First-principles data

lithium indium bromide Li4InBr5 (P3m1)
functional: r2SCAN+rVV10 shifted to the HSE06 gap
refractive index at long wavelengths: 1.84
electronic permittivity: 3.37
refractive index at 589 nm: 1.92
birefringence at long wavelengths: 0.011
birefringence at 589 nm: 0.025
onset of direct absorption at 1 per μm: 2.96 eV

lead indium plutonium bromide PbInPuBr6 (P-31c)
functional: r2SCAN+rVV10 shifted to the HSE06 gap
refractive index at long wavelengths: 1.96
electronic permittivity: 3.86
refractive index at 589 nm: 2.03
birefringence at long wavelengths: 0.043
birefringence at 589 nm: 0.046
onset of direct absorption at 1 per μm: 2.76 eV

lithium barium tantalum sulfide LiBaTaS4 (P2_1/m)
functional: r2SCAN+rVV10 shifted to the HSE06 gap
refractive index at long wavelengths: 2.30
electronic permittivity: 5.31
refractive index at 589 nm: 2.45
birefringence at long wavelengths: 0.096
birefringence at 589 nm: 0.125
Abbe number: 12

Cs2PbIBrCl2 (I4mm)
functional: r2SCAN+rVV10 shifted to the HSE06 gap
refractive index at long wavelengths: 1.88
electronic permittivity: 3.52
refractive index at 589 nm: 1.95
birefringence at long wavelengths: 0.063
birefringence at 589 nm: 0.066
Abbe number: 14

C12H12N2O2S2Zn (Fdd2)
functional: r2SCAN+rVV10 shifted to the HSE06 gap
refractive index at long wavelengths: 1.93
electronic permittivity: 3.73
refractive index at 589 nm: 2.04
birefringence at long wavelengths: 0.344
birefringence at 589 nm: 0.425
Abbe number: 8.8

C6H10Cl2N2 (P-1)
functional: r2SCAN+rVV10 shifted to the HSE06 gap
refractive index at long wavelengths: 1.75
electronic permittivity: 3.05
refractive index at 589 nm: 1.79
birefringence at long wavelengths: 0.226
birefringence at 589 nm: 0.249
Abbe number: 27

C10H4Fe2O7S (P-1)
functional: r2SCAN+rVV10 shifted to the HSE06 gap
refractive index at long wavelengths: 1.92
electronic permittivity: 3.70
refractive index at 589 nm: 2.00
birefringence at long wavelengths: 0.146
birefringence at 589 nm: 0.185
Abbe number: 16

rubidium rhodium selenide Rb2RhSe2 (Immm)
functional: r2SCAN+rVV10 shifted to the HSE06 gap
refractive index at long wavelengths: 2.79
electronic permittivity: 7.77
birefringence at long wavelengths: 1.645
birefringence at 589 nm: 2.343
onset of direct absorption at 1 per μm: 1.47 eV
calculated onset above band gap: 0.11 eV

barium strontium hydride Ba4SrH10 (R-3m)
functional: r2SCAN shifted to the HSE06 gap
refractive index at long wavelengths: 1.81
electronic permittivity: 3.27
refractive index at 589 nm: 1.88
birefringence at long wavelengths: 0.002
birefringence at 589 nm: 0.002
onset of direct absorption at 1 per μm: 3.17 eV

CsRb2LiBr4 (Cmcm)
functional: r2SCAN+rVV10 shifted to the HSE06 gap
refractive index at long wavelengths: 1.62
electronic permittivity: 2.62
refractive index at 589 nm: 1.64
birefringence at long wavelengths: 0.004
birefringence at 589 nm: 0.004
Abbe number: 38

gold rhodium sulfide AuRhS2 (R-3m)
functional: r2SCAN shifted to the HSE06 gap
refractive index at long wavelengths: 3.24
electronic permittivity: 10.5
refractive index at 589 nm: 3.81
birefringence at long wavelengths: 0.227
birefringence at 589 nm: 0.475
onset of direct absorption at 1 per μm: 2.34 eV

LaSiTe3 (P2_1/c)
functional: r2SCAN+rVV10 shifted to the HSE06 gap
refractive index at long wavelengths: 3.03
electronic permittivity: 9.16
refractive index at 589 nm: 3.55
birefringence at long wavelengths: 0.049
birefringence at 589 nm: 0.049
onset of direct absorption at 1 per μm: 2.25 eV

Ba4N2IBr (R-3m)
functional: r2SCAN+rVV10 shifted to the HSE06 gap
refractive index at long wavelengths: 2.26
electronic permittivity: 5.09
refractive index at 589 nm: 2.45
birefringence at long wavelengths: 0.008
birefringence at 589 nm: 0.022
onset of direct absorption at 1 per μm: 2.44 eV

Cu(HSO4)2 (P21/c)
functional: r2SCAN shifted to the HSE06 gap
refractive index at long wavelengths: 1.58
electronic permittivity: 2.51
refractive index at 589 nm: 1.60
birefringence at long wavelengths: 0.043
birefringence at 589 nm: 0.049
Abbe number: 46

EuMnOS (P63mc)
functional: r2SCAN shifted to the HSE06 gap
refractive index at long wavelengths: 2.59
electronic permittivity: 6.72
refractive index at 589 nm: 2.65
birefringence at long wavelengths: 0.080
birefringence at 589 nm: 0.446
onset of direct absorption at 1 per μm: 1.75 eV

bismuth iodide BiI3 (P-31m)
functional: r2SCAN shifted to the HSE06 gap+SOC
refractive index at long wavelengths: 2.80
electronic permittivity: 7.86
refractive index at 589 nm: 3.74
birefringence at long wavelengths: 0.125
birefringence at 589 nm: 0.342
onset of direct absorption at 1 per μm: 1.63 eV
experiment: BiI3 (R-3): refractive index = 3.13 (single crystal, at 1000 nm), electronic permittivity = 7.1 (in the basal plane), size of the birefringence = 0.22 (single crystal, at 1200 nm, 295 K, uniaxial negative)

C3H6Cl4N3O2P3 (Cmc21)
functional: r2SCAN+rVV10 shifted to the HSE06 gap
refractive index at long wavelengths: 1.67
electronic permittivity: 2.80
refractive index at 589 nm: 1.69
birefringence at long wavelengths: 0.020
birefringence at 589 nm: 0.022
Abbe number: 53

beta-BaZrF6
functional: r2SCAN shifted to the HSE06 gap
refractive index at long wavelengths: 1.55
electronic permittivity: 2.39
refractive index at 589 nm: 1.56
birefringence at long wavelengths: 0.021
birefringence at 589 nm: 0.022
Abbe number: 83

collinsite (Ca2Mg(PO4)2·2H2O)
functional: r2SCAN shifted to the HSE06 gap
refractive index at long wavelengths: 1.63
electronic permittivity: 2.67
refractive index at 589 nm: 1.65
birefringence at long wavelengths: 0.031
birefringence at 589 nm: 0.032
Abbe number: 81
experiment: refractive index = 1.657 (at 589 nm, greatest principal value, optical mineralogy)

rubidium rhodium hydride Rb3Rh2H9 (P6_3/mmc)
functional: r2SCAN shifted to the HSE06 gap
refractive index at long wavelengths: 1.78
electronic permittivity: 3.18
refractive index at 589 nm: 1.83
birefringence at long wavelengths: 0.186
birefringence at 589 nm: 0.218
Abbe number: 22

C16H16F3NO4 (P-1)
functional: r2SCAN+rVV10 shifted to the HSE06 gap
refractive index at long wavelengths: 1.69
electronic permittivity: 2.87
refractive index at 589 nm: 1.73
birefringence at long wavelengths: 0.240
birefringence at 589 nm: 0.279
Abbe number: 24

K2PdTeS (Imm2)
functional: r2SCAN+rVV10 shifted to the HSE06 gap
refractive index at long wavelengths: 2.47
electronic permittivity: 6.10
refractive index at 589 nm: 2.92
birefringence at long wavelengths: 0.845
birefringence at 589 nm: 1.483
onset of direct absorption at 1 per μm: 2.40 eV

barium aluminum fluoride Ba3AlF9 (Pnma)
functional: r2SCAN shifted to the HSE06 gap
refractive index at long wavelengths: 1.50
electronic permittivity: 2.26
refractive index at 589 nm: 1.51
birefringence at long wavelengths: 0.011
birefringence at 589 nm: 0.012
Abbe number: 99

thallium copper technetium fluoride TlCuTcF6 (P312)
functional: r2SCAN shifted to the HSE06 gap
refractive index at long wavelengths: 1.81
electronic permittivity: 3.27
birefringence at long wavelengths: 0.241
birefringence at 589 nm: 0.520
onset of direct absorption at 1 per μm: 1.85 eV
calculated onset above band gap: 0.00 eV

K3Tb2DySe6 (C2/m)
functional: r2SCAN+rVV10 shifted to the HSE06 gap
refractive index at long wavelengths: 2.28
electronic permittivity: 5.21
refractive index at 589 nm: 2.43
birefringence at long wavelengths: 0.127
birefringence at 589 nm: 0.175
Abbe number: 11

strontium lead telluride SrPbTe2 (R-3m)
functional: r2SCAN shifted to the HSE06 gap+SOC
refractive index at long wavelengths: 3.16
electronic permittivity: 10.0
refractive index at 589 nm: 3.74
birefringence at long wavelengths: 0.143
birefringence at 589 nm: 0.008
onset of direct absorption at 1 per μm: 1.41 eV

Li4Ta3NbO12 (R3)
functional: r2SCAN shifted to the HSE06 gap
refractive index at long wavelengths: 2.10
electronic permittivity: 4.43
refractive index at 589 nm: 2.16
birefringence at long wavelengths: 0.038
birefringence at 589 nm: 0.041
Abbe number: 29

NaCr2CmO8 (I-4m2)
functional: r2SCAN shifted to the HSE06 gap
refractive index at long wavelengths: 2.10
electronic permittivity: 4.43
refractive index at 589 nm: 2.19
birefringence at long wavelengths: 0.111
birefringence at 589 nm: 0.120
Abbe number: 17

SrMg2Sn2O7 (I4/mmm)
functional: r2SCAN shifted to the HSE06 gap
refractive index at long wavelengths: 1.84
electronic permittivity: 3.39
refractive index at 589 nm: 1.87
birefringence at long wavelengths: 0.002
birefringence at 589 nm: 0.000
Abbe number: 39

potassium sodium bismuth oxide K2NaBiO4 (I-4)
functional: r2SCAN shifted to the HSE06 gap
refractive index at long wavelengths: 1.77
electronic permittivity: 3.15
refractive index at 589 nm: 1.85
birefringence at long wavelengths: 0.035
birefringence at 589 nm: 0.030
Abbe number: 12

C6H2N3O7Tl (P2_1/c)
functional: r2SCAN+rVV10 shifted to the HSE06 gap
refractive index at long wavelengths: 2.05
electronic permittivity: 4.22
refractive index at 589 nm: 2.25
birefringence at long wavelengths: 0.525
birefringence at 589 nm: 0.708
Abbe number: 4.8

cesium strontium bromide Cs3Sr2Br7 (I4/mmm)
functional: r2SCAN+rVV10 shifted to the HSE06 gap
refractive index at long wavelengths: 1.66
electronic permittivity: 2.75
refractive index at 589 nm: 1.69
birefringence at long wavelengths: 0.007
birefringence at 589 nm: 0.007
Abbe number: 36